K3Er4Cu5Te10 (space group Pmn21) by r2SCAN+rVV10 -> formation energy per atom -1.09 eV/atom
eta-Ti<sub>3</sub>NiAl<sub>2</sub>N by r2SCAN -> shear modulus G 135 GPa, E 323 GPa
Fe2 O5 Ti1 (space group P-1, #2) by r2SCAN -> largest local moment 3.86 Bohr magnetons, magnetization 0.00 T, lowest energy among non-FM spin configurations, referenced to FM -76 meV per magnetic atom
Cs1 Er1 Te3 Zn1 (space group Cmcm, #63) by the study of doping limits (r2SCAN, against HSE06's band edges) -> n-type doping limit below the CBM 0.39 eV, p-type doping limit above the VBM -0.59 eV, larger of the n-type and p-type doping limits 0.39 eV
Ca7 Mn1 O32 Sr24 (space group R3m, #160) by PBE0 (remark: the magnetic order is undecided) -> net spin moment 0.08 Bohr magnetons per atom
C1 N1 Sn2 Zr4 (space group Pmma, #51) by HSE06 -> calculated E<sub>gap</sub> 0.00 eV
BiIn2Te4 (space group I4/m) by HSE06 -> calculated smallest direct gap 1.27 eV
B2 Mo2 Ta1 (space group P4/mbm, #127) by r2SCAN -> mean atomic volume 11.8 A^3/atom
Ba16Hf15SiO48 (space group Fm-3m), no spin by HSE06 -> calculated E<sub>gap</sub> 5.09 eV
Cu1 In1 Te2 (space group I-42d, #122) by r2SCAN+rVV10 -> mean atomic volume 29.8 A^3/atom [experiment: volume 29.33 Å³/atom (diffraction)]
Ge1 V1 Zr1 (space group I4/mmm, #139) by r2SCAN+rVV10 -> mean atomic volume 17.0 A^3/atom
Co2 Ge1 In1 (space group Fm-3m, #225) by r2SCAN -> bulk modulus 150 GPa